DFT results

formula & space group & system & method & remark & result & measured \\
\hline
Cs$_{3}$BrI$_{2}$ & I4/mmm, no. 139 & -1.5% biaxial strain in the (001) plane & GGA-PBE & - & mean high-frequency relative permittivity 2.814 & - \\
rutile GeO$_{2}$ & P4$_{2}$/mnm, no. 136 & - & GGA-PBE & doubtful & mean high-frequency relative permittivity 4.565; long-wavelength refractive index n$_{∞}$ averaged over polarisation directions 2.136 & electronic permittivity = 4.4 (along c), refractive index = 2.05 (tetragonal, rutile) \\
KO$_{3}$Cl phase II & - & - & PBE+D3(BJ) & - & mean high-frequency relative permittivity 2.448; long-wavelength refractive index n$_{∞}$ averaged over polarisation directions 1.565; extraordinary minus ordinary refractive index -0.124 & KO3Cl (P21/m): size of the birefringence = 0.115 (at 589 nm); KO3Cl (monoclinic, P21/m): refractive index = 1.409 (at 589 nm, lower of two listed indices) \\
InAl$_{2}$GaO$_{6}$ & R3, no. 146 & - & BLYP+D3(BJ) & - & mean high-frequency relative permittivity 3.974; long-wavelength refractive index n$_{∞}$ averaged over polarisation directions 1.994; extraordinary minus ordinary refractive index -0.051 & - \\
Pb$_{3}$Zn$_{3}$TeS$_{2}$Se$_{3}$ & P31m, no. 157 & - & GGA-PBE & doubtful & mean high-frequency relative permittivity 8.483; long-wavelength refractive index n$_{∞}$ averaged over polarisation directions 2.913 & - \\
B3 BeSe & - & - & GGA-PBEsol & - & mean high-frequency relative permittivity 6.122; long-wavelength refractive index n$_{∞}$ averaged over polarisation directions 2.474; extraordinary minus ordinary refractive index 0.000 & electronic permittivity = 6.1 \\
B3 ZnO & - & - & GGA-PBE & doubtful & mean high-frequency relative permittivity 6.100; long-wavelength refractive index n$_{∞}$ averaged over polarisation directions 2.470 & ZnO (P63mc): refractive index = 2.01 (average index); ZnO (wurtzite, P63mc): electronic permittivity = 3.72 (low temperature) \\
beta-Ag$_{2}$HgI$_{4}$ & - & +2.4% biaxial strain in the (001) plane & GGA-PBEsol & doubtful & mean high-frequency relative permittivity 6.000; long-wavelength refractive index n$_{∞}$ averaged over polarisation directions 2.449 & - \\
GaB$_{3}$N$_{2}$P$_{2}$ & Pmm2, no. 25 & - & PBE+D3(BJ) & doubtful & mean high-frequency relative permittivity 8.940; long-wavelength refractive index n$_{∞}$ averaged over polarisation directions 2.990 & - \\
Pb$_{2}$AlNbO$_{6}$ & P4/mmm, no. 123 & -1% biaxial strain in the (001) plane & GGA-PBE & doubtful & mean high-frequency relative permittivity 7.011 & - \\
ordered MoS$_{0.5}$Se$_{1.5}$ & P3m1, no. 156 & +1.5% biaxial strain in the (0001) plane, other dimensions held & PBE+D3(BJ) & doubtful & mean high-frequency relative permittivity 14.12; long-wavelength refractive index n$_{∞}$ averaged over polarisation directions 3.758 & - \\
Zn3CdSnSiO8 & R3m & - & GGA-PBEsol & doubtful & mean high-frequency relative permittivity 4.735; long-wavelength refractive index n$_{∞}$ averaged over polarisation directions 2.176 & - \\
rock-salt MgSe & Fm-3m & - & GGA-PBE & - & mean high-frequency relative permittivity 6.617; long-wavelength refractive index n$_{∞}$ averaged over polarisation directions 2.572; extraordinary minus ordinary refractive index 0.000 & electronic permittivity = 5.95 (rock-salt), refractive index = 2.44 (rock salt, at 589 nm) \\
SnC & P6$_{3}$mc, no. 186 & - & r²SCAN & doubtful & mean high-frequency relative permittivity 9.398; long-wavelength refractive index n$_{∞}$ averaged over polarisation directions 3.066 & - \\
Sc2InN3 & P-3m1 & +2% biaxial strain in the (10-10) plane & r2SCAN+D3(BJ) & - & mean high-frequency relative permittivity 8.597; long-wavelength refractive index n$_{∞}$ averaged over polarisation directions 2.932 & - \\
Ti2Si3C5 & P3m1 & at 20 GPa & r²SCAN & - & mean high-frequency relative permittivity 10.34; long-wavelength refractive index n$_{∞}$ averaged over polarisation directions 3.216 & - \\
ordered Mg$_{0.5}$Zn$_{0.5}$O & R-3m, no. 166 & -1% uniaxial strain along [0001] & DFT-LDA & - & mean high-frequency relative permittivity 4.152; long-wavelength refractive index n$_{∞}$ averaged over polarisation directions 2.038; extraordinary minus ordinary refractive index -0.044 & - \\
TiSi$_{2}$C$_{3}$ & I-4m2, no. 119 & +2% biaxial strain in the (001) plane & GGA-PBE & doubtful & mean high-frequency relative permittivity 10.89 & - \\
Tl3SbTe3 & R3m & - & GGA-PBE & doubtful & mean high-frequency relative permittivity 13.47; long-wavelength refractive index n$_{∞}$ averaged over polarisation directions 3.671 & - \\
ordered In$_{0.5}$Al$_{0.5}$N & P3m1, no. 156 & +1.5% biaxial strain in the (0001) plane, other dimensions held & AM05 & doubtful & mean high-frequency relative permittivity 6.661; long-wavelength refractive index n$_{∞}$ averaged over polarisation directions 2.581 & - \\
LiCuS & P-42m, no. 111 & - & GGA-PBEsol & doubtful & mean high-frequency relative permittivity 8.361 & - \\
Mo2Se3Te & P3m1 & +1.5% uniaxial strain along [0001] & PBE+D3(BJ) & doubtful & mean high-frequency relative permittivity 15.19; long-wavelength refractive index n$_{∞}$ averaged over polarisation directions 3.898 & - \\
cubic perovskite BaTiO$_{3}$ & - & - & GGA-PBEsol & - & mean high-frequency relative permittivity 6.793; long-wavelength refractive index n$_{∞}$ averaged over polarisation directions 2.606; extraordinary minus ordinary refractive index 0.000 & refractive index = 2.4 (cubic perovskite, single crystal, paraelectric phase); BaTiO3 (P4mm): electronic permittivity = 5.76 (square of refractive index); BaTiO3 (phase not stated): size of the birefringence = 0.056 (single crystal, at 546 nm, flux-grown, ferroelectric phase) \\
chalcopyrite NaPN$_{2}$ & I-42d, no. 122 & -2.4% biaxial strain in the (001) plane, other dimensions held & DFT-LDA & - & mean high-frequency relative permittivity 4.019; long-wavelength refractive index n$_{∞}$ averaged over polarisation directions 2.005; extraordinary minus ordinary refractive index 0.000 & - \\
rhombohedral CsGeBr$_{3}$ & - & +2% biaxial strain in the (0001) plane & GGA-PBE & doubtful & mean high-frequency relative permittivity 3.959; long-wavelength refractive index n$_{∞}$ averaged over polarisation directions 1.990 & - \\
B1 BaTe & - & - & r²SCAN & - & mean high-frequency relative permittivity 5.306; long-wavelength refractive index n$_{∞}$ averaged over polarisation directions 2.303; extraordinary minus ordinary refractive index 0.000 & electronic permittivity = 5.66 (rock-salt), refractive index = 2.44 (at 589 nm) \\
Ga5AlP6 & P3m1 & +1% biaxial strain in the (0001) plane & GGA-PBE & doubtful & mean high-frequency relative permittivity 10.09 & - \\
YGaN2 & P3m1 & - & GGA-PBEsol & doubtful & mean high-frequency relative permittivity 7.381; long-wavelength refractive index n$_{∞}$ averaged over polarisation directions 2.717 & - \\
Be$_{2}$GaN$_{2}$Cl & P-6m2, no. 187 & - & GGA-PBE & doubtful & mean high-frequency relative permittivity 6.031; long-wavelength refractive index n$_{∞}$ averaged over polarisation directions 2.456 & - \\
monoclinic NaOH & - & +2% biaxial strain in the (001) plane & PBE+D4 & - & mean high-frequency relative permittivity 2.396; long-wavelength refractive index n$_{∞}$ averaged over polarisation directions 1.548 & unstrained NaOH (orthorhombic, Cmcm): refractive index = 1.457 (at 589 nm, least principal value) \\
chalcopyrite MgSiN2 & I-42d & - & GGA-PBEsol & - & mean high-frequency relative permittivity 4.541 & - \\
PbTiO$_{3}$ & I4/mcm, no. 140 & - & GGA-PBE & - & mean high-frequency relative permittivity 8.507; long-wavelength refractive index n$_{∞}$ averaged over polarisation directions 2.917 & PbTiO3 (P4mm): electronic permittivity = 7 (300 K), refractive index = 2.668 (ceramic, at 633 nm) \\